Simulation summary

We ran HSE06 on Sn₃CdSSe₃ (space group R3m) (keeping the Pb₃CdSSe₃ lattice) (remark: doubtful: a control may not isolate what it is meant to, or may not be quite as described) and found that its calculated minimum direct band gap is 0.792 eV. When W₃NbSi₈ (space group P4/mmm) is calculated with PET-OMAD-S (machine-learned potential), the formation energy is -0.48 eV atom⁻¹. When VMo5 (space group Cmmm) is calculated with optB88-vdW, the calculated bandgap is 0.00 eV. We ran PBEsol on Pb₃SnS₃Se (space group R3m) (remark: without LO-TO splitting) and found that its highest-frequency Γ mode without LO–TO splitting is 227 cm^-1. When NbVWSi6 (space group Fmm2) is calculated with PBEsol, the wavenumber of the lowest-lying optical phonon at the Brillouin zone centre (negative if imaginary) is 135.5 cm^-1, the dimensionless electron–phonon coupling λel-ph is 0.227 and the electron mean free path λ (300 K) is 12.22 nm. When Sn3As4 (space group I-43d) is calculated with r2SCAN, the atomic volume is 27.8 A^3/atom. We ran MACE-MPA-0 (machine-learned potential) on Sc3AlO (space group Pmmm) and found that its atomic volume is 17.2 A^3/atom. We ran PBEsol on Zn₂PN₃ (space group Cmc2₁) (uniaxial strain ε = +1% along [100]) and found that its calculated bandgap is 2.65 eV. In the lab, unstrained Zn2PN3 (Cmc21) shows a band gap of 3.8 eV (powder, 295 K, diffuse reflectance). When CaZrPbO₅ (space group P1̄) (uniaxial strain ε = +1.2% along [100]) is calculated with rMS-RPBEl, the calculated minimum direct band gap is 1.922 eV. When CsInRuH₆ (space group P312) is calculated with LDA, the wavenumber of the lowest-lying optical phonon at the Brillouin zone centre (negative if imaginary) is 37.65 cm^-1, the orientationally averaged electronic relative permittivity εr,∞ is 4.926, the mean long-wavelength refractive index is 2.220 and the refractive index difference ne − no is -0.398. When SrAg₂Zn₂ (space group I4/mmm) is calculated with r2SCAN, the wavenumber of the lowest-lying optical phonon at the Brillouin zone centre (negative if imaginary) is 49.40 cm^-1. We ran MACE-MPA-0 (machine-learned potential) on V₂GaC (space group R3m) and found that its bulk modulus K is 163 GPa.